DFT results

* MnC₁₈N₅H₁₆O₄ (P1̄, triclinic): r2SCAN maximum atom-resolved spin moment 3.638 Bohr magnetons
* LaCrCl2F4 (I4/mmm), +2% biaxial strain in the (001) plane, other dimensions held: PBEsol maximum atom-resolved spin moment 2.794 Bohr magnetons, magnetocrystalline anisotropy K per atom (K > 0 for an easy axis) 0.005 meV/atom, magnetocrystalline anisotropy energy density (positive for an easy axis) 0.038 MJ/m³, m_L (most magnetic element) -0.046 Bohr magnetons, strain energy 9.465 meV/atom, half-trace of the in-plane stress tensor (compression negative) 3.552 GPa
* CrCsS₇Sb₂ (C2, monoclinic), up-up-down magnetic order: HSE06 maximum atom-resolved spin moment 2.931 Bohr magnetons, energy relative to the ferromagnetically initialized state -0.220 meV per Cr atom
* Ba₂BiO₆Ru (Fm3̄m, cubic): PBEsol+SOC (remark: not the ground state) maximum atom-resolved spin moment 1.934 Bohr magnetons, magnitude of the largest atomic orbital magnetic moment 0.026 Bohr magnetons
* Cl₆CsNiRh (P3̄1m, trigonal): r2SCAN maximum atom-resolved spin moment 1.427 Bohr magnetons
* O3-CrLiO₂, ferromagnetic (0001) planes stacked antiferromagnetically: PBEsol+U maximum atom-resolved spin moment 3.004 Bohr magnetons; vs expt.: CrLiO2 (R-3m): ordered moment = 2.68 μB (for Cr, give or take 0.13)
* C₁₀H₂₄Cu₂N₄O₈ (P1̄, triclinic): rev-vdW-DF2+U (remark: not the ground state) maximum atom-resolved spin moment 0.605 Bohr magnetons
* F₆KRh (R3̄, rhombohedral), -2% equibiaxial strain in (101̄0): r2SCAN maximum atom-resolved spin moment 1.256 Bohr magnetons, strain energy 2.329 meV/atom, half-trace of the in-plane stress tensor (compression negative) -0.986 GPa
* ScCoF6 (R-3): HSE06 maximum atom-resolved spin moment 3.346 Bohr magnetons
* Ba₂CoO₂S₂Zn (P3m1, trigonal): TPSS maximum atom-resolved spin moment 2.218 Bohr magnetons
* Mn2P2O7 (C2/m), on the lattice of Co2P2O7: LDA maximum atom-resolved spin moment 4.534 Bohr magnetons
* Ba2MnO3 (P-3m1): optB86b-vdW maximum atom-resolved spin moment 4.443 Bohr magnetons
* FeI₃ (P3̄1m, trigonal): rVV10 maximum atom-resolved spin moment 0.901 Bohr magnetons
* F₆KRu (R3̄, rhombohedral): r²SCAN+SOC maximum atom-resolved spin moment 2.177 Bohr magnetons, magnitude of the largest atomic orbital magnetic moment 0.029 Bohr magnetons
* MgO₃V (Cmcm, orthorhombic): WC maximum atom-resolved spin moment 0.967 Bohr magnetons
* FeO₄V (C2/m, monoclinic): r2SCAN (remark: not the ground state) maximum atom-resolved spin moment 3.987 Bohr magnetons; vs expt.: FeO4V (P-1): ordered moment = 4.51 μB (for Fe, the largest of three sites, along the ellipse's major axis, at 2 K, by neutron diffraction)